When trigonal Pb3SSeTe (space group No. 156) is calculated with r2SCAN meta-GGA (remark: doubtful), the mean electron effective mass is 0.16 m_e. We ran HSE06 hybrid DFT on tetragonal FeNi$_{12}$Ag$_{3}$ (space group P4/mmm) and found that its computed band gap is 0.00 eV. We ran PBEsol0 on C4Cl3CoO4Si (space group R3) and found that its computed band gap is 6.17 eV. We ran r2SCAN meta-GGA on L12 Ni$_{3}$Al (uniaxial strain ∥ [111]: -0.8%) and found that its density of states within about 0.2 eV of the Fermi level is 0.580 states/eV per atom, its mean Fermi velocity is 3.148 10⁵ m/s, its spin polarisation near the Fermi level is -64.59 % and its largest spin moment on one atom is 0.324 μB. Measurements on unstrained Ni3Al (cubic Cu3Au type (L1_2), Pm-3m) find an ordered moment of 0.075 μB (for Ni, magnetisation). When Mg2Ga2Sn3 (space group P-1) is calculated with GGA-PBEsol, the formation energy is -0.04 eV/atom. We ran r2SCAN+D3(BJ) on tetragonal Al$_{2}$PAs (space group P4/mmm) and found that its volume is 16.9 Å³/atom. When L12 TiRh$_{3}$ is calculated with HSE12s, the mean Fermi velocity is 6.072 10⁵ m/s. When orthorhombic Fe$_{3}$C$_{2}$ (space group Cmcm) is calculated with HISS (remark: doubtful: the cell isn't fully relaxed), the volume is 9.2 Å³/atom. When monoclinic Bi$_{2}$AlS$_{4}$Cl (space group C2/m) is calculated with LAK, the hole mass (harmonic mean over directions) is 0.707 m_e. We ran SCAN+rVV10 on monoclinic IrNiCu$_{2}$ (space group C2/m) (remark: doubtful: it includes the strain energy of another functional's geometry) and found that its formation energy is 0.05 eV/atom. We ran r2SCAN+D3(BJ) on Si2S3Se (space group Fmm2) (at 12 GPa) and found that its density of states within about 0.2 eV of the Fermi level is 0.333 states/eV per atom. When orthorhombic CS$_{2}$ (space group Pbcn) (1.5 GPa) is calculated with HSE06+D3, the longest distance from C to its first shell of neighbours is 1.539 Å and the change in volume is -20.41 %.